Calculated properties

Crystal  Space group  Case  Method  Remark  Result  experimental value
Y<sub>3</sub>Ag<sub>2</sub>In  No. 123  -  r2SCAN+SOC  -  enthalpy of formation -0.45 eV per atom  -
LaAg<sub>2</sub>Zn<sub>2</sub>  No. 69  -  PET-OMAD-S (machine-learned potential)  -  V/N 20.1 Å³/atom  -
YIn2BiSeS3  Pm  -  r²SCAN  doubtful  n<sub>avg</sub> (long-wavelength limit, mean over directions) 3.131  -
Mg<sub>2</sub>Hf<sub>2</sub>Ti  No. 139  -  WC  -  near-Fermi-level density of states (DOS, window half-width ≈ 0.2 eV) 0.699 states/eV per atom  -
TiRu4Pt  F-43m  -  SevenNet-l3i5 (machine-learned potential)  -  shear modulus (VRH average) 33.95 GPa; VRH Young's modulus 97.57 GPa; C11 303.3 GPa; C12 234.6 GPa; C44 33.68 GPa; Poisson's ratio (Hill) 0.437  -
LiAgB<sub>2</sub>Se<sub>4</sub>  No. 82  on the lattice of LiAgB2S4  revTPSS  -  computed min. direct gap 2.148 eV  -
β-Sn  No. 141  -2.4% uniaxial strain along [100]  GGA-PBEsol  -  V/N 26.9 Å³/atom  unstrained Sn (I41/amd): volume 27.06 Å³/atom (298 K, diffraction)
TiPSe  Immm  -  MS0  -  enthalpy of formation -0.99 eV per atom  -
LiSr<sub>2</sub>AgO<sub>4</sub>  No. 123  -3% uniaxial strain along [001]  HSEsol  -  computed bandgap 2.43 eV  -
K<sub>2</sub>NaTa<sub>3</sub>O<sub>9</sub>  No. 164  -  GGA-PBEsol  -  bulk elastic modulus 204 GPa  -
2H-SiC  -  +2.4% biaxial strain in the (11-20) plane  r2SCAN+D4  -  minimum optical phonon frequency ω<sub>min</sub> at the Γ point (imaginary modes negative) 268.5 cm⁻¹; average high-frequency dielectric constant 6.708; n<sub>avg</sub> (long-wavelength limit, mean over directions) 2.590  unstrained SiC (2H, P63mc): electronic permittivity 6.51 (in the basal plane), refractive index 2.6686 (at 500 nm)
FeAlO<sub>4</sub>  No. 14  on the lattice of RuAlO4  GGA-PBEsol  -  near-Fermi-level density of states (DOS, window half-width ≈ 0.4 eV) 0.330 states/eV per atom; spin polarization P close to the Fermi level -30.04 %; largest single-site spin moment (m<sub>max</sub>) 2.088 μ_B  -